{"compound": "BiW", "space_group": "P4/nmm", "method": "r2SCAN+rVV10", "mean atomic volume [Å³/atom]": 24.4}
{"compound": "SnMnCu₂O₄", "space_group": "C2/m", "method": "r2SCAN+U", "formation energy per atom [eV per atom]": -1.44}
{"compound": "Y₃GeO₇", "space_group": "C222₁", "method": "HSE06 hybrid DFT", "calculated Eg [eV]": 1.64}
{"compound": "Rb2PdCr2Te4", "space_group": "Fmmm", "method": "r2SCAN+rVV10", "mass density [g/cc]": 5.20, "decomposition energy ΔEd (compound minus competing phases) [meV atom⁻¹]": 56, "cohesive energy [eV per atom]": 3.29}
{"compound": "FeCu₄Ca₂LiO₈", "space_group": "P-4m2", "method": "r2SCAN+U", "net moment per magnetic atom from an unconstrained noncollinear calculation [μ_B]": 0.00}
{"compound": "Cu₂IBr", "space_group": "I-42d", "method": "r2SCAN meta-GGA", "calculated Eg [eV]": 1.29}
{"compound": "Mg7Mn4AlH24", "space_group": "P-42m", "method": "r2SCAN meta-GGA", "highest magnetic moment on any atom [μ_B]": 0.63, "saturation magnetization [T]": 0.00, "energy by which FM order is favored over the best competing order [meV per magnetic atom]": -3}
{"compound": "α-MnAs", "space_group": "P6₃/mmc", "method": "r2SCAN meta-GGA", "magnetic moment per atom [μB/atom]": 1.82, "expt.": "saturation moment per atom = 1.7 μB (NiAs type, 0 K)"}
{"compound": "Mg2Si5N8", "space_group": "Cc", "method": "HSE06 hybrid DFT", "calculated Eg [eV]": 4.69}
{"compound": "Sn₂NiTe₃", "space_group": "P6₃/mmc", "method": "r2SCAN+rVV10", "mean atomic volume [Å³/atom]": 29.8}
{"compound": "Ge₄Se₃S", "space_group": "P-1", "method": "HSE06 hybrid DFT", "calculated Eg [eV]": 1.45, "expt.": "GeS0.25Se0.75 (alloy, Pnma): band gap = 1.27 eV (nanostructure, diffuse reflectance)"}
{"compound": "Mg3SnP2Se2", "space_group": "P-4m2", "method": "r2SCAN+rVV10", "mean atomic volume [Å³/atom]": 25.3}